First-principles data

Ta4Co6RhCu (space group Cm), external pressure of 3 GPa by PBEsol => net magnetization 0.18 μB per atom
cubic lead zirconate (space group Pm-3m) by revTPSS => calculated Eg^dir 2.397 eV
ZrTiGe2Si2 (space group C2), +3% biaxial strain in the (001) plane by PBEsol => DOS near EF (about ±0.2 eV) 0.348 states/eV per atom, ΔE vs. the undeformed cell 22.45 meV/atom, ⟨σ∥⟩ (tension positive) 7.179 GPa
CuAu-I GaAlAs2 by LDA (remark: without LO-TO splitting) => highest Γ-point phonon frequency 373 1/cm
Al4Sb3P (space group P-43m), -3% isotropic strain within the (001) plane by PBEsol => calculated band gap 0.60 eV
Mg2CaCl6 (space group C2/m) by PBE+D3(BJ) => static relative permittivity 5.6
FeCo5Pt6 (space group Cmmm) by EAM (force field) => lowest zone-centre optic mode frequency (negative when imaginary) 53.24 1/cm
cubic indium nitride, -3% isotropic strain within the (001) plane by GFN1-xTB (tight binding) (remark: without LO-TO splitting) => highest Γ-point phonon frequency 438 1/cm [observed: InN (F-43m): highest zone-centre phonon = 457 cm⁻¹ (film, Raman scattering)]
HgZnSe2 (space group P63mc) by Stillinger-Weber (force field) => G_VRH 22.44 GPa, polycrystalline Young's modulus (Hill) 59.75 GPa, elastic stiffness coefficient c11 100.2 GPa, elastic stiffness coefficient c12 47.42 GPa, elastic stiffness coefficient c13 38.57 GPa, elastic stiffness coefficient c33 84.48 GPa
Sn3Si7 (space group I-4m2), uniaxial strain ∥ [001]: -0.75% by PBEsol => DOS near EF (about ±0.2 eV) 0.146 states/eV per atom, ΔE vs. the undeformed cell 0.350 meV/atom, uniaxial stress (+ tensile, − compressive) -0.617 GPa
CuGaSSe (space group Cc), +0.75% isotropic strain within the (001) plane by PET-OMat-S (machine-learned potential) => ΔE vs. the undeformed cell 0.632 meV/atom, ⟨σ∥⟩ (tension positive) 0.625 GPa
LuCo4P2 (space group P42/mnm) by PBEsol => lowest zone-centre optic mode frequency (negative when imaginary) 96.22 1/cm
MnZnTe2 (space group P-4m2) by PBEsol (remark: not the ground state) => net magnetization 1.24 μB per atom
LaAlO3 (lanthanum aluminate) (space group P3m1) by HSE03 => calculated Eg^dir 3.960 eV [observed: LaAlO3 (R-3c): band gap = 5.6 eV (single crystal, optical measurement)]
In2GaAlO6 (space group P-6m2), -1% isotropic strain within the (11-20) plane by PBEsol => cell parameter a 3.277 Å, lattice parameter c 11.87 Å, ρ 6.291 g/cm3, mean distance to the closest neighbouring atom 1.951 Å, minimum distance from In to its nearest neighbors 2.166 Å, distance from In to its farthest first-shell neighbor 2.182 Å
YGaAl4N6 (space group P3m1) by SevenNet-0 (machine-learned potential) => E_f -1.17 eV per atom
Sr4IBr7 (space group Cm), at the lattice parameters of Ca4IBr7 by PBE0 => calculated band gap 6.05 eV
YAgGe (space group P-62m) by PBEsol => elastic stiffness coefficient c33 160.0 GPa, elastic stiffness coefficient c44 70.63 GPa, Poisson's ratio (Voigt–Reuss–Hill average) 0.249, vL (polycrystal) 4.813 km/s, polycrystalline shear wave velocity 2.781 km/s, ΘD (elastic) 338.9 K
MgPb2Se2Te (space group Imm2) by PBEsol => hole conductivity effective mass (directional harmonic mean) 0.177 m0
HfPtS4 (space group P2/m), ε_biax = -3.6% in the (100) plane, all other strains zero by optB88-vdW => ΔE vs. the undeformed cell 29.16 meV/atom, ⟨σ∥⟩ (tension positive) -6.679 GPa
A-lanthanum oxide by GW (G0W0 from PBE) => calculated Eg^dir 5.531 eV [observed: La2O3 (C-form, Ia-3): optical gap = 5.6 eV (film, onset of strong absorption, UV absorption edge)]
WCrSe4 (space group P-6m2) by PBE => hole conductivity effective mass (directional harmonic mean) 1.401 m0
ZrAu (space group Pm-3m) by EAM (force field) => volume per atom 21.2 A^3/atom
SrGa2Se4 (strontium selenogallate) (space group Cccm) by r2SCAN => cell parameter a 6.290 Å, b lattice parameter 10.98 Å, lattice parameter c 11.04 Å, ρ 4.731 g/cm3, mean distance to the closest neighbouring atom 2.530 Å
HfSe2 (hafnium diselenide), nanosheet by PBE => electron affinity χ 5.55 eV
Be4Se3S5 (space group P1) by LDA => volume per atom 17.6 A^3/atom
Cd3SnTe4 (space group P4/mmm), at the lattice parameters of Pb3SnTe4 by revPBE (remark: doubtful) => DOS near EF (about ±0.2 eV) 0.288 states/eV per atom
TiCo2As12 (space group C2/c) by PBE => cell parameter a 17.79 Å, b lattice parameter 6.124 Å, lattice parameter c 11.42 Å, lattice parameter β (conventional cell) 116.8 deg
PtIr3GeSi3 (space group Pm) by PBEsol => DOS near EF (about ±0.2 eV) 0.253 states/eV per atom
fluorite-type CoSi2 (space group Fm-3m), +1.6% biaxial strain in the (110) plane by GFN1-xTB (tight binding) => ΔE vs. the undeformed cell 4.198 meV/atom, ⟨σ∥⟩ (tension positive) 2.701 GPa
LiCd (space group P-6m2) by PBE+D3(BJ) (remark: doubtful: it includes the strain energy of another functional's geometry) => E_f -0.16 eV per atom
LaLuY2O6 (space group Pm), uniaxial strain ∥ [010]: -3% by PBEsol => calculated Eg^dir 3.820 eV